Within rVV10, SiSn3Se8 (Cmmm) (at 1 GPa) (remark: doubtful) is found to have a density of states within about 0.4 eV of the Fermi level of 0.447 states/eV per atom.
Cu1 Lu1 S3 Sr1 (#63) ((001) biaxial strain, ε = +3%) was studied in r2SCAN, where its calculated band gap equals 1.66 eV.
SiC (Imm2) was studied in PET-MAD-S 1.6 (machine-learned potential), where its volume equals 10.6 Å³/atom. In the lab, SiC (R3m) shows a volume of 10.36 Å³/atom (diffraction).
S2 Se2 Ta1 W1 (#187) was studied in rev-vdW-DF2, where its density equals 8.156 g/cm³, its mean distance to the nearest neighbour equals 2.511 Å, its lattice constant a equals 3.311 Å, its lattice constant c equals 12.59 Å and its mean distance from the W site to its 6 nearest neighbours equals 2.547 Å.
Within PW91, Cd1 Hg1 Se2 (#156) (at the lattice parameters of CdHgS2) is found to have a calculated smallest direct gap of 0.213 eV.
WC-type tantalum nitride was studied in optB88-vdW (remark: without LO-TO splitting), where its top optical phonon equals 527 cm-1.
Within PBE, Ga1 In1 O3 (#221) (remark: doubtful) is found to have a density of states within about 0.2 eV of the Fermi level of 0.373 states/eV per atom.
Cu3 Ni3 Sn2 (#25) ((001) biaxial strain, ε = +0.5%) was studied in TPSS, where its calculated band gap equals 0.00 eV.
orthorhombic tridymite (silica) (#20) (+3% axial strain in the [010] direction) was studied in PBEsol, where its lowest optical phonon at the zone centre (negative if imaginary) equals 51.98 cm⁻¹, its mean electronic relative permittivity equals 2.197 and its long-wavelength refractive index (mean over directions) equals 1.482. Experimentally, unstrained SiO2 (phase not stated) has an electronic permittivity of 2.3 (square of refractive index). Experimentally, unstrained SiO2 (α-quartz, P3121) has a refractive index of 1.5442 (at 589.2 nm).
Mo1 Nb1 Te4 (#187) was studied in rVV10, where its energy of formation equals -0.27 eV/atom.
Cu2 S4 Ti1 Zn1 (#121) was studied in PET-OMAD-S (machine-learned potential), where its energy of formation equals -0.77 eV/atom.
Ga1 N2 Y1 (#8) was studied in LDA, where its calculated band gap equals 1.25 eV.